First-principles data

crystal; symmetry; system; functional; remark; result; expt.
Zn5Se4Te; #119; (100) surface, 4.1 Å film; DFT-PBEsol; -; electron affinity 3.35 eV; -
KNaTe; #62; (001) surface, 14.1 Å film; BLYP; -; surface energy 0.25 J/m²; -
CoWP; #62; (010) surface, 5.6 Å film; DFT-PBEsol; -; work function 4.97 eV; -
TiGeO4; #44; (100) surface, 3.7 Å film; PET-OMat-S (machine-learned potential); -; surface energy 0.31 J/m²; -
YTiZr2; #156; Lu_Zr (site 2 of 6), 4.17% Lu; DFT-PBE; -; density of states within about 0.4 eV of the Fermi level 1.314 states/eV per atom; -
RuNiAl2; #123; -; DFT-PBEsol; -; "elastic constant C13 127.3 GPa; elastic constant C33 334.1 GPa; elastic constant C44 115.5 GPa"; -
HfZrCN; #160; -; r2SCAN+rVV10; -; density of states within about 0.4 eV of the Fermi level 0.216 states/eV per atom; -
GeSi5; #44; (100) surface, 7.8 Å film, hydrogen-capped; DFT-PBE; -; ionization energy 4.69 eV; -
SiGe; #156; -; DFT (LDA); doubtful; "computed widest gap near the Fermi level 0.489 eV; computed gap between filled and empty levels 0.489 eV"; Si0.5Ge0.5 (alloy, amorphous): optical gap = 1.45 eV (film, hydrogenated a-Si,Ge:H, about 50 at.% Ge, glow discharge, Tauc plot)
Ge3C; #187; -; LAK; -; density of states within about 0.4 eV of the Fermi level 0.099 states/eV per atom; -
PtNi2; #164; (10-11) surface, 8.5 Å film; DFT-PBE; -; work function 4.68 eV; -
Mg2Zn3O5; Imm2; -; MACE-MPA-0 (machine-learned potential); -; formation energy -2.05 eV per atom; -
RuPdGeSi; P21; -; PET-MAD-S 1.6 (machine-learned potential); -; bulk modulus 181 GPa; -
ThB6; #221; Hf_Th, 1 in 4; DFT (r2SCAN); doubtful; substitution energy 3.19 eV; -
TiHfCN; R-3m; B substituting for C, 12.5% B; DFT-PBEsol; -; density of states within about 0.4 eV of the Fermi level 0.315 states/eV per atom; -
GaAl3N4; #26; neutral V_N (site 1 of 4), 32-atom cell; DFT-PBE; -; "computed widest gap near the Fermi level 2.229 eV; computed gap between filled and empty levels 0.000 eV"; Al0.75Ga0.25N (alloy, wurtzite, P63mc): band gap = 5.25 eV (film, 300 K, deep-UV photoluminescence)
InScGa2O6; #146; -; DFT (r2SCAN); -; "elastic constant C44 81.53 GPa; highest zone-centre vibration of the computed cell 671.9 cm⁻¹; energy of mixing from InGa3O6 and InSc3O6 in the R3 structure 9.076 meV/atom; Poisson's ratio (Hill average) 0.319; longitudinal speed of sound in a polycrystal 7.271 km/s; transverse speed of sound in a polycrystal 3.752 km/s"; -
Ba2ZrPbO6; #123; -; DFT (r2SCAN); doubtful; hole mass (harmonic mean over directions) 0.674 m_e; -
SnGe; #69; (100) surface, 8.2 Å film; MS2; doubtful; density of states within about 0.2 eV of the Fermi level 0.515 states/eV per atom; -
ScSbTe3; #10; 2D sheet, 2 layers; PBE+D3(BJ); -; electron effective mass 0.27 electron masses; -
Sc4GaN5; #12; -; DFT-PBE; -; hole mass (harmonic mean over directions) 0.444 m_e; -
LaTe; -; (001) thin film, about 10 Å thick; DFT-PBEsol; -; density of states within about 0.2 eV of the Fermi level 0.543 states/eV per atom; -
rock-salt BaSe; Fm-3m; (001) surface, 9.8 Å film; SevenNet-l3i5 (machine-learned potential); -; surface energy 0.27 J/m²; -
Be3Ni; I4/mmm; (100) surface, 7.8 Å film; DFT (r2SCAN); -; work function 4.59 eV; -